{"formula": "Sn2O3", "sg": "C2/m, No. 12", "case": "(001) biaxial strain, ε = +2%", "xc": "M08-HX", "calculated bandgap [eV]": 4.62}
{"formula": "Al4GeSiO10", "sg": "Amm2, No. 38", "xc": "GGA-PBEsol", "volume per atom [Å³/atom]": 9.6}
{"formula": "MgIn2", "sg": "R32, No. 155", "xc": "r²SCAN", "heat of formation [eV per atom]": -0.05}
{"formula": "ZnPS3", "sg": "R-3, No. 148", "xc": "HSE06+D3", "volume per atom [Å³/atom]": 20.1}
{"formula": "BaTiP2S8", "sg": "P-3, No. 147", "case": "(0001) biaxial strain, ε = +1.5%", "xc": "PBEsol+DMFT", "largest long-lived d-shell local moment in the paramagnetic state [μ_B]": 0.022, "max. instantaneous d moment [μ_B]": 1.444}
{"formula": "Ba3SeTe2", "sg": "Immm", "xc": "vdW-DF3-opt2", "min. optical phonon freq. at Γ (imag. as negative) [cm⁻¹]": 54.92}
{"formula": "CdI2-type HfSe2", "case": "under uniaxial strain of +1.6% in the [1-100] direction, other dimensions fixed", "observed": "unstrained HfSe2 (P-3m1): band gap 1.13 eV", "xc": "HSE06+D3", "calculated bandgap [eV]": 1.19}
{"formula": "BeCd2Te3", "sg": "P3m1, No. 156", "case": "(0001) biaxial strain, ε = +2.4%", "xc": "HSE", "calculated bandgap [eV]": 1.92}
{"formula": "LaAl", "sg": "Pm-3m, No. 221", "observed": "LaAl (Cmcm): band gap 0 eV (a metal, no gap)", "xc": "HSE", "calculated bandgap [eV]": 0.00}
{"formula": "YNbAl4", "sg": "F-43m, No. 216", "xc": "MACE-MPA-0 (machine-learned potential)", "heat of formation [eV per atom]": -0.38}
{"formula": "FrCsAt2", "sg": "P4/mmm, No. 123", "case": "(001) biaxial strain, ε = +0.8%", "xc": "r2SCAN+rVV10+SOC", "volume per atom [Å³/atom]": 51.9}
{"formula": "TiIrZnAl", "sg": "F-43m", "xc": "GGA-PBEsol", "average electron effective mass [m0]": 1.26}
{"formula": "SrAg2GeS2Se2", "sg": "C2", "xc": "DFT-LDA", "remark": "doubtful: it includes the strain energy of another functional's geometry", "heat of formation [eV per atom]": -0.71}
{"formula": "Ti2AgCuGa2", "sg": "P-6m2", "case": "at 12 GPa", "xc": "HSE", "calculated bandgap [eV]": 0.00}
{"formula": "Ag2SbOF5", "sg": "Imm2, No. 44", "xc": "r²SCAN", "min. optical phonon freq. at Γ (imag. as negative) [cm⁻¹]": -39.09, "average electronic part of the relative permittivity": 2.376, "orientationally averaged refractive index in the long-wavelength limit": 1.542}
{"formula": "NaFeSe3", "sg": "R-3, No. 148", "xc": "GGA-PBEsol", "compression modulus [GPa]": 37}
{"formula": "Li2TeIBr5", "sg": "Cm, No. 8", "case": "under uniaxial strain of +2% in the [100] direction", "xc": "HSE06+D3", "min. optical phonon freq. at Γ (imag. as negative) [cm⁻¹]": 53.27}
{"formula": "Ag3BiSe4", "sg": "I-42m, No. 121", "xc": "GGA-PBEsol", "remark": "without LO-TO splitting", "maximum zone-center phonon frequency (no LO-TO splitting) [cm⁻¹]": 176}
{"formula": "SrIrGe3", "sg": "I4mm", "case": "on the lattice of SrNiGe3", "xc": "N12", "N(E) within ~0.2 eV of E_F [states/eV per atom]": 0.321}
{"formula": "La6Sb2Se3S", "sg": "C2, No. 5", "xc": "PET-OMat-S (machine-learned potential)", "shear modulus (VRH average) [GPa]": 29.68, "VRH Young's modulus [GPa]": 76.72, "Voigt-Reuss-Hill Poisson ratio ν_VRH": 0.292, "longitudinal wave velocity of the polycrystalline aggregate [km s⁻¹]": 4.049, "polycrystalline shear wave velocity [km s⁻¹]": 2.193, "Θ_D (elastic) [K]": 234.0}
{"formula": "ZnHfN2", "sg": "P3m1, No. 156", "case": "under uniaxial strain of +3% in the [0001] direction", "xc": "HSE", "calculated minimum direct band gap [eV]": 3.318}
{"formula": "Au2AsPSe8", "sg": "C2, No. 5", "xc": "r2SCAN+D3(BJ)", "volume per atom [Å³/atom]": 26.3}
{"formula": "InAl2N3", "sg": "Imm2, No. 44", "xc": "PET-MAD-S 1.6 (machine-learned potential)", "Tr(κ_L)/3 at room temperature [W/mK]": 79.07, "average lattice thermal conductivity of the isotopically pure crystal at room temperature [W/mK]": 79.47}
{"formula": "Li2GeSSe2", "sg": "Imm2, No. 44", "xc": "LC-ωPBE", "volume per atom [Å³/atom]": 21.5}
{"formula": "Li2HgSiSSe3", "sg": "Cm, No. 8", "xc": "DD-RSH-CAM", "calculated bandgap [eV]": 2.70}
{"formula": "rutile HfO2", "sg": "P42/mnm, No. 136", "case": "(001) biaxial strain, ε = -1%", "xc": "GGA-PBEsol", "strain energy [meV/atom]": 3.226, "half-trace of the in-plane stress tensor (compression negative) [GPa]": -3.940}
{"formula": "InGaZnO4", "sg": "R3m", "xc": "GGA-PBEsol", "volume per atom [Å³/atom]": 11.7}
{"formula": "Rb2BiSbO4", "sg": "C2, No. 5", "xc": "r²SCAN", "shortest center-to-vertex distance in the Bi coordination polyhedron [angstrom]": 2.086, "maximum distance from Bi to its first-shell neighbors [angstrom]": 2.310}
{"formula": "BaSrPdGa", "sg": "R3m, No. 160", "xc": "PET-MAD-S 1.6 (machine-learned potential)", "remark": "without LO-TO splitting", "maximum zone-center phonon frequency (no LO-TO splitting) [cm⁻¹]": 165}
{"formula": "Ca2CuZn3", "sg": "R-3m, No. 166", "xc": "GGA-PBEsol", "intrinsic resistivity at 300 K [μΩ·cm]": 15.4}
{"formula": "Mn2HfGeN4", "sg": "Cm", "xc": "SevenNet-0 (machine-learned potential)", "remark": "not the ground state", "min. optical phonon freq. at Γ (imag. as negative) [cm⁻¹]": -108.3}
{"formula": "Mg4Mn4Sn3Ge", "sg": "I4mm", "xc": "HSE", "volume per atom [Å³/atom]": 21.3}